Calculated properties

RbBaGdH6 (space group Pmn21) | r2SCAN meta-GGA | formation energy: -0.51 eV/atom
Rb2Sr4PbBi2 (space group P-3m1) | r2SCAN meta-GGA | formation energy: -0.79 eV/atom
WMoOBr3Cl4 (space group P1) | r²SCAN+rVV10 | formation energy: -1.15 eV/atom
BiSiTe3 (space group R-3) | r²SCAN+rVV10 | formation energy: -0.22 eV/atom
ScP (space group F-43m) | r2SCAN meta-GGA | formation energy: -1.16 eV/atom [experimental value: ScP (Fm-3m): formation enthalpy = -343 kJ/mol (298 K, Knudsen effusion at 1767-2209 K)]
PdSn (space group Fm-3m) | r2SCAN meta-GGA | formation energy: -0.22 eV/atom
EuHg3 (space group P63/mmc) | r2SCAN meta-GGA | formation energy: -0.43 eV/atom
V2P (divanadium phosphide) (space group Pnma) | r2SCAN meta-GGA | formation energy: -0.87 eV/atom